Computed values

- B1 manganous oxide: PBEsol, at 300 K with vibrations, on the crystal relaxed again in that volume 11 Å^3/atom; vs measured: volume 10.97 Å³/atom (diffraction)
- corundum-type Mg4Ta2O9 in P-3c1: BEEF-vdW volume 11 Å^3/atom; vs measured: volume 10.82 Å³/atom (diffraction)
- hercynite (ferrous aluminate): r2SCAN+rVV10 volume 10 Å^3/atom; vs measured: volume 9.69 Å³/atom (diffraction)
- chalcopyrite cadmium germanium diarsenide: vdW-DF3-opt2 volume 26 Å^3/atom
- TlTaS3 in Pnma: DFT (LDA) volume 21 Å^3/atom; vs measured: volume 22.97 Å³/atom (diffraction)
- MnPd in Pm-3m: r2SCAN+rVV10 volume 14 Å^3/atom; vs measured: volume 15.63 Å³/atom (diffraction)
- Ni2ZrSn in Fm-3m: rev-vdW-DF2 volume 15 Å^3/atom; vs measured: volume 15.38 Å³/atom (diffraction)
- hcp elemental terbium in P63/mmc: revPBE volume 34 Å^3/atom; vs measured: volume 31.97 Å³/atom (diffraction)
- LuCoC2 in Amm2: DFT-PBE volume 11 Å^3/atom
- potassium tetrahydridoborate (KBH4) in P42/nmc: HSE06+D3 volume 11 Å^3/atom; vs measured: volume 12.01 Å³/atom (diffraction)
- calcite-type cobaltous carbonate: r2SCAN+U, at 300 K with vibrations volume 10 Å^3/atom; vs measured: volume 9.37 Å³/atom (diffraction)
- C15 ScAl2 in Fd-3m: MACE-MPA-0 (a learned potential that was trained on PBE), at its own relaxed structure and not DFT's volume 18 Å^3/atom
- CdP4 in P21/c: DFT (r2SCAN) volume 21 Å^3/atom; vs measured: volume 20.67 Å³/atom (diffraction)
- LiBa4Ga5Se12 in P-421c: r2SCAN0 volume 28 Å^3/atom; vs measured: volume 27.35 Å³/atom (93 K, diffraction)
- anhydrous beryllium sulfate (BeSO4) in I-4: LAK volume 11 Å^3/atom; vs measured: volume 11.59 Å³/atom (diffraction)
- Cu3Au-type PtCu3: DFT-PBEsol volume 12 Å^3/atom
- tetragonal barium dicarbide in I4/mmm: PBE+D3 volume 23 Å^3/atom
- spinel cadmium iron oxide: PBE0 volume 12 Å^3/atom
- calcite-type iron(III) borate in R-3c: revPBE volume 9 Å^3/atom; vs measured: volume 8.95 Å³/atom (diffraction)
- beta-Ge3N4 in P63/m: PBE0 volume 12 Å^3/atom
- wolframite InTaO4 in P2/c: PBE0 volume 12 Å^3/atom; vs measured: volume 11.98 Å³/atom (diffraction)
- orthorhombic barium carbonate in Pnma: PBE0 volume 15 Å^3/atom; vs measured: volume 15.23 Å³/atom (298 K, diffraction)
- Co2FeSi in Fm-3m: DFT (r2SCAN) volume 11 Å^3/atom
- lithium triniobate (LiNb3O8) in P21/c: r2SCAN+D3 volume 11 Å^3/atom; vs measured: volume 11.39 Å³/atom (diffraction)
- SrCd2Sb2 in P-3m1: DFT-PBE volume 31 Å^3/atom; vs measured: volume 30.04 Å³/atom (diffraction)
- NaCl-type strontium monosulfide: rev-vdW-DF2 volume 27 Å^3/atom; vs measured: volume 27.14 Å³/atom (diffraction)
- gold (Au): r2SCANh volume 17 Å^3/atom; vs measured: volume 16.88 Å³/atom (293 K, diffraction)
- CuCd(SeO3)2 in P21/c: r2SCAN0 volume 14 Å^3/atom; vs measured: volume 14.13 Å³/atom (293 K, diffraction)
- Hg3AsS4Cl in P63mc: HSEsol volume 24 Å^3/atom
- montebrasite (LiAl(PO4)(OH)): RPBE volume 10 Å^3/atom; vs measured: volume 8.90 Å³/atom (diffraction)
- disodium peroxide (Na2O2) in P-62m: optB88-vdW volume 12 Å^3/atom; vs measured: volume 12.40 Å³/atom (diffraction)
- CrB-type HfPt: r2SCAN+rVV10 volume 18 Å^3/atom; vs measured: HfPt (Pm-3m): volume 16.85 Å³/atom (diffraction)